DFT results

Q: What does DFT (PBE) give for orthorhombic SnSi3C4 in No. 38 (+1.6% axial strain along [100] at fixed cross-section)?
A: The calculated VBM–CBM gap is 1.01 eV.

Q: What does DFT (PBE) give for ZrGeSi2O8 in P2/m (+2% biaxial strain in the (100) plane, other dimensions held)?
A: The calculated VBM–CBM gap is 1.47 eV.

Q: What does DFT (PBE) give for cubic Mg3P2 in No. 224 ((111) in-plane biaxial strain of +1.5%)?
A: The min. optical phonon freq. at Γ (imag. as negative) is -61.63 cm-1.

Task: estimate the DFT (PBE) result for monoclinic NiFe in No. 12.
Answer: calculated VBM–CBM gap 0.00 eV

In the lab, HfN (B1, Fm-3m) shows a formation enthalpy of -88.2 kcal/mol, or -1.91 eV/atom (298 K).
Task: estimate the DFT (PBE) result for hexagonal HfN in No. 194.
Answer: enthalpy of formation -1.84 eV atom⁻¹

Q: What does DFT (PBE) give for Pt2SSe3 in P3m1 (-1.2% uniaxial strain along [11-20]) (remark: doubtful)?
A: The mean density of states in a window of roughly ±0.2 eV centred on EF is 0.206 states/eV per atom.

Task: estimate the DFT (PBEsol) result for orthorhombic Ti2NbVO8 in No. 35 (pressure: 6 GPa).
Answer: longest center-to-vertex distance in the Nb coordination polyhedron 1.985 Å and relative change in volume ΔV/V0 -2.483 %

Experiment gives GaAl2N3 (alloy, P63mc) a band gap of 4.87 eV (film, optical transmittance and reflectance).
Q: What does DFT (PBEsol) give for trigonal GaAl2N3 in No. 156 ((10-10) in-plane biaxial strain of +0.75%)?
A: The calculated VBM–CBM gap is 2.82 eV.

Task: estimate the DFT (PBE) result for InScAl2O6 in P21/c (+0.5% biaxial strain in the (001) plane).
Answer: min. optical phonon freq. at Γ (imag. as negative) -70.00 cm-1

Q: What does PBE+D3(BJ) give for hexagonal VTaSe4 in No. 187 ((0001) in-plane biaxial strain of -3%)?
A: The mean density of states in a window of roughly ±0.2 eV centred on EF is 0.637 states/eV per atom, the spin polarization P close to the Fermi level is -11.09 %, the highest spin magnetic moment among all atomic sites is 0.845 μ_B, the ΔE vs. the undeformed cell is 23.94 meV atom⁻¹ and the half-trace of the in-plane stress tensor (compression negative) is -6.392 GPa.

Q: What does MACE-MPA-0 (machine-learned potential) give for orthorhombic In3GaTe2Se2 in No. 22 ((010) in-plane biaxial strain of -1.5%)?
A: The ΔE vs. the undeformed cell is 2.387 meV atom⁻¹ and the half-trace of the in-plane stress tensor (compression negative) is -0.856 GPa.

Task: estimate the rSCAN result for monoclinic SnZnSi2O6 in No. 15.
Answer: direction-averaged hole mass mh (harmonic mean) 3.139 m₀

Q: What does DFT-LDA give for orthorhombic BaSrHfZrO6 in No. 47 (remark: doubtful)?
A: The direction-averaged hole mass mh (harmonic mean) is 1.192 m₀.

Task: estimate the DFT (PBE) result for a nanosheet of CuGaAsCl (cell parameters taken from CuScAsCl) (remark: doubtful).
Answer: work function 4.38 eV

Task: estimate the PET-MAD-S 1.6 (machine-learned potential) result for rhombohedral Al2PBi in No. 166 ((0001) in-plane biaxial strain of +2.4%).
Answer: mean atomic volume 21.2 Å³/atom

Q: What does SevenNet-0 (machine-learned potential) give for tetragonal CeRu2Si2 in No. 139 ((001) in-plane biaxial strain of -1%)?
A: The ΔE vs. the undeformed cell is 2.720 meV atom⁻¹ and the half-trace of the in-plane stress tensor (compression negative) is -2.573 GPa.

Task: estimate the DFT (PBEsol) result for trigonal Pb2SSe in No. 156.
Answer: CBM effective mass 0.28 m₀

Measurements on Zr2Au (I4/mmm) find a volume of 20.52 Å³/atom (diffraction).
Q: What does r2SCAN meta-GGA give for tetragonal Zr2Au in No. 139?
A: The mean atomic volume is 21.1 Å³/atom.

Q: What does r2SCAN meta-GGA give for rhombohedral CsO3Cl in No. 160 (cell parameters taken from RbO3Cl)?
A: The compression modulus is 36 GPa.

Q: What does HSE06 hybrid DFT give for monoclinic YSc4InN6 in No. 12?
A: The calculated VBM–CBM gap is 1.86 eV.

Q: What does DFT-LDA give for HfZrMoN3 in P3m1 (+2.4% biaxial strain in the (0001) plane)?
A: The mean atomic volume is 11.1 Å³/atom.

Task: estimate the DFT (PBE) result for alpha-Ti in P63/mmc (remark: without LO-TO splitting).
Answer: top zone-centre optical mode 175 cm-1

Task: estimate the SevenNet-l3i5 (machine-learned potential) result for trigonal In2GaPAs2 in No. 156 (uniaxial strain ∥ [0001]: +1%).
Answer: ΔE vs. the undeformed cell 0.705 meV atom⁻¹ and applied uniaxial stress (σ > 0 for tension) 0.855 GPa

Q: What does DFT (PBE) give for ZrRuN2 in P-3m1?
A: The enthalpy of formation is -0.36 eV atom⁻¹.